Calculated properties

compound, symmetry, system, measured, method, remark, result
Ag2CdSnSe3S, Cm, -, -, r2SCAN+rVV10, -, volume per atom 26.6 Å3/atom
rhombohedral yttrium oxide fluoride, -, -, -, DD-RSH-CAM with spin-orbit coupling, -, "calculated bandgap difference (lowest direct − fundamental, DD-RSH-CAM) 0.00 eV"
monoclinic Mg3Se2Te, Cc, -, -, DFT (r2SCAN), -, r2SCAN electronic dielectric constant 4.54
NaCrO(AsO4), C2/c, -, -, DFT (r2SCAN), -, B0 106 GPa
Lu2Ni2Ga, Immm, -, -, DFT-PBEsol, -, heat of formation -0.61 eV per atom
LaY3O6, Ia-3, -, -, DFT-PBEsol, -, volume per atom 15.4 Å3/atom
tetragonal Cd2CuGaTe4, I-42m, -, -, DD-r2SCANH with spin-orbit coupling, -, calculated bandgap 1.10 eV
Ca3Bi2Te6, R-3m, compare: mixture, -, PBEsol against the same mixture relaxed again, -, ΔE vs. competing-phase mixture (PBEsol) 13 meV per atom
CrBe4Al, P-3m1, -, -, DFT (r2SCAN), -, heat of formation -0.12 eV per atom
Mg3Au, P63/mmc, -, -, DFT (r2SCAN), -, net magnetic moment μ 0.00 Bohr magnetons per atom
K2BaMg(PO4)2, P-3m1, -, -, "a hybrid's calculation of manganese's light (HSE06 ΔSCF on r2SCAN+U's structure, scaled to measurement)", -, Mn²⁺ photoluminescence (PL) energy 2.21 eV
tetragonal AgGaS3Zn, I-42d, elements: metals, -, hybrid DFT (HSE06), -, lowest E_f (antisite pair) 0.16 eV
GaSiTe, R-3m, -, -, hybrid DFT (HSE06), -, calculated minimum direct energy gap 1.62 eV
orthorhombic Al27As17Cu9PSe18, Pmm2, (100) slab, -, DFT (r2SCAN), may be polar, surface energy σ 0.73 J/m^2
hexagonal BSn3Zr5, P63/mcm, (10-10) slab, -, RPBE, -, E_ads(H) from RPBE -0.65 eV
V2Al5Ge5, Cmcm, -, -, DFT (r2SCAN), -, density 5.07 g cm⁻³; energy relative to competing phases 60 meV per atom; cohesion energy 4.04 eV per atom; D(EF) 0.29 per eV per atom
HgGaSbTe, Pmn21, -, -, hybrid DFT (HSE06), -, calculated minimum direct energy gap 0.40 eV; calculated band gap with SOC 0.18 eV
cubic CV3Zr3, Fd-3m, (111) slab, -, DFT (r2SCAN), "on the Zr side of (111), next to V and Zr", r2SCAN energy of H2 fragments coadsorbed on neighboring sites -2.20 eV
rhombohedral CoFe8, R-3, -, -, DFT (r2SCAN), -, net magnetic moment μ 2.56 Bohr magnetons per atom
orthorhombic LaRuSn2, Cmcm, (112) slab, -, DFT (r2SCAN), -, surface energy σ 0.88 J/m^2
triclinic LaN3V, P1, -, -, DFT (r2SCAN), -, shear elastic modulus 69 GPa; E-modulus 177 GPa
orthorhombic calcium zirconium trioxide, -, (010) slab, -, "HSE06, as a correction to r2SCAN", from the mean of two faces 1.3 eV apart; about 1.2 eV more on a face of like energy, ionisation potential at the HSE06 level 6.35 eV; electron affinity χ calculated with HSE06 0.70 eV
YHf2N3, P-3m1, -, -, DFT (r2SCAN), -, "mean linear thermal expansion coefficient at room temperature within the full quasi-harmonic approximation (r2SCAN) 6.9 ppm/K; proportion of the positive part of the thermal expansion coefficient α at room temperature cancelled by phonons with Grüneisen parameter γ < 0, from the r2SCAN functional 0.00 %"
monoclinic In5Te, Cm, -, -, DFT (r2SCAN), -, volume per atom 29.2 Å3/atom
rhombohedral Co3Os4, R-3m, (01-12) slab, -, DFT (r2SCAN), -, surface energy σ 2.58 J/m^2
Dy5Au2Sb, I4/mcm, -, -, DFT (r2SCAN), -, B0 71 GPa
triclinic CdIn4Sb4Te, P1, -, -, r2SCAN+rVV10, -, net magnetic moment μ 0.00 Bohr magnetons per atom
bixbyite diindium trioxide, Ia-3, no spin, In2O3 (Ia-3): formation enthalpy = -930.9 kJ/mol (298 K), DFT (r2SCAN), -, heat of formation -1.85 eV per atom
Bi2Au4O5, Pnna, -, -, "HSE06 (on a learned potential's structures, which DFT didn't relax again where its forces were small, with any size correction from that potential's own relaxations, and in HSE06's lattice)", -, HSE06 diffusion barrier for interstitial copper along the most favourable path 1.012 eV
O3-NaO2Ti, R-3m, "(0001) slab, slab: large", -, RPBE, -, E_ads(H) from RPBE -0.29 eV
kesterite-type Ag2GeSe4Zn, -, "neutral vacant selenium site, Se-rich", -, DFT (r2SCAN), -, energy of formation 1.93 eV
NaCl-type argentous fluoride, -, -, -, DFT (r2SCAN), -, net magnetic moment μ 0.00 Bohr magnetons per atom